Calculated properties

compound	space group	system	observed	functional	remark	largest spin moment on one atom [μB]
Mn1 Sb2 Te4	P-1	-	-	DFT-r2SCAN	not the ground state	4.270
Mg1 O5 Si1 V1	Cc	-	-	DFT-r2SCAN	-	0.804
Cr1 F6 K2 Na1	Fm-3m	(110) slab, t_film = 8.8 Å	-	r²SCAN+rVV10	-	2.539
Pd5 Pt4 Zn4	-	(110)-cut slab, around 14 Å in thickness, indices relative to the ordered structure's axes, outermost Pt exchanged for Ni	-	DFT-PBEsol	doubtful	0.484
Bi1 Cl6 Co1 Rb1	P312	(11-20) slab, t_film = 6.7 Å	-	DFT-PBEsol	doubtful: the result may have an error that comes from the set-up or the analysis	2.366
Sr2Mn2OSe2F2	I4/mmm	-	-	r²SCAN+rVV10	-	4.130
D019 Co3Pt	P6_3/mmc	(0001) slab, t_film = 6.1 Å	-	DFT-HSE06	-	2.271
LaCoNiP2	I-4m2	(100) surface, 5.7 Å film	-	HSE12	doubtful	1.523
Co1 Rh1 Sn1 Ti1	F-43m	-	-	HISS	not the ground state	1.840
F7 H1 K2 Ti1	P2_1/m	O atom occupying a F lattice site (site 2 of 5), 1/28 substitution	-	DFT-r2SCAN	doubtful: the result may have an error that comes from the set-up or the analysis	0.689
ilmenite NiTiO3	-	-	ordered moment = 2.25 μB (for Ni)	EV93	not the ground state	1.571
O1 Se1 U1	P4/nmm	-	ordered moment = 2.21 μB (for U, neutron diffraction)	DFT-PBEsol	-	1.622
Co1 F8 Mg2 Zn1	P-1	-	-	DFT-HSE06	-	2.784
Ba1 Br2 H4 O2	C2/c	N atom occupying an O lattice site, 1/16 substitution	-	DSH	doubtful: differences from other cells or methods may come from unequal k-meshes, smearings or other settings	0.650
Co1 Mn1 O4	C2/m	two-dimensional (2D) nanosheet, 2-layer	-	r²SCAN+D3(BJ)	-	2.677
Ag1 F8 Ga1 Ni2	Cmmm	-	-	WC	-	1.667